Within DFT-r2SCAN, TiMnAs in P-62m, no. 189 (remark: doubtful) is found to have a volume of 15.0 Å3/atom.
Within DFT (LDA), CrMnPd6 in P4/mmm (on the lattice of CrMnNi6) is found to have a net magnetization of 0.71 Bohr magnetons per atom.
Within DFT-PBEsol, LiZn₂AlSe₄ in I-4, no. 82 is found to have a B_0 of 53 GPa.
TiMo₂S₃Se₃ in Cm, no. 8 was studied in HSE06+D3(BJ), where its theoretical direct gap E_g,dir equals 0.816 eV.
Within r2SCAN+rVV10, HfSnPt₂Se₈ in P2/m, no. 10 (biaxially strained by +1.5% in the (001) plane, cell otherwise fixed) is found to have a theoretical band gap of 0.43 eV.
Within DFT-PBEsol, La₂YO₂ in I4/mmm, no. 139 is found to have a near-Fermi-level density of states (DOS, window half-width ≈ 0.2 eV) of 1.488 states/eV per atom.
Within rev-vdW-DF2, ZrV₂SnSe₈ in P-3m1, no. 164 (non-spin-polarized) is found to have a theoretical band gap of 0.00 eV.
Cs3RhF6 in C2/m (+2% uniaxial strain along [010]) was studied in DFT-r2SCAN (remark: doubtful), where its CBM effective mass equals 2.20 mₑ.
Within DFT-PBEsol, TlGaO₂ in Ima2, no. 46 is found to have a hole conductivity effective mass (directional harmonic mean) of 1.243 mₑ.
SiSSe in P2₁/c, no. 14 ([001] axis strained uniaxially by -1%) was studied in rMS-RPBEl (remark: doubtful), where its hole conductivity effective mass (directional harmonic mean) equals 1.636 mₑ.
SiC in P3m1 (+1.5% shear strain between [11-20] and [0001]) was studied in HSE06+BSE, where its median photon energy of the optical transitions equals 7.235 eV.
Hf₂MnSe₃S₃ in Cm, no. 8 (in the Ti₂MnSe₃S₃ lattice) was studied in r2SCAN+rVV10, where its theoretical band gap equals 0.00 eV.
Zr₂BN in Cmcm, no. 63 was studied in DFT-PBEsol, where its Debye temperature (elastic) equals 625.9 K.
Within DFT-PBEsol, Ti₅Al₁₁ in P4mm, no. 99 is found to have a volume of 15.5 Å3/atom.
MgZrGa₆ in C2/m, no. 12 (P4/mmm site ordering) was studied in DFT-r2SCAN, where its length of lattice vector a equals 8.252 angstrom, its lattice parameter b equals 8.296 angstrom, its lattice parameter c equals 4.026 angstrom, its density equals 6.433 g/cm^3 and its mean distance to the closest neighbouring atom equals 2.865 angstrom.
Within DFT-PBEsol, magnesium metagermanate in R32, no. 155 is found to have a theoretical band gap of 2.98 eV. In experiments on MgGeO3 (Pbca), the optical gap is 5.68 eV (polycrystal, 295 K, diffuse reflectance).
O1-NiO2 in P-3m1 (-1.6% uniaxial strain along [1-100]) was studied in r2SCAN+D3(BJ) (remark: doubtful: two programs disagree under rVV10), where its hole conductivity effective mass (directional harmonic mean) equals 3.350 mₑ.
Within PET-MAD-S 1.6 (machine-learned potential), Pb₄GeTe₅ in I4, no. 79 is found to have a formation enthalpy of -0.41 eV per atom.
BaMgAu₂As₂ in P-3m1, no. 164 was studied in AM05, where its theoretical band gap equals 0.00 eV.
Within DD-RSH-CAM, Sc₂BiSbSe₆ in Cm, no. 8 is found to have a theoretical direct gap E_g,dir of 1.477 eV.
La₃Cu₃Sb₄ in I-43d, no. 220 (pressure: 2 GPa) was studied in DFT-HSE06, where its theoretical band gap equals 0.51 eV.
Within rev-vdW-DF2, SnSeS in P-3m1, no. 164 is found to have a volume of 24.6 Å3/atom.
Within DFT-PBEsol, diiron nitride in P-3m1, no. 164 is found to have a theoretical band gap of 0.00 eV.
NiPd₂Fe in P4/mmm, no. 123 ((001) in-plane biaxial strain of -1%) was studied in DFT-PBEsol, where its E_strain equals 2.092 meV/atom and its mean biaxial stress (tension positive) equals -2.567 GPa.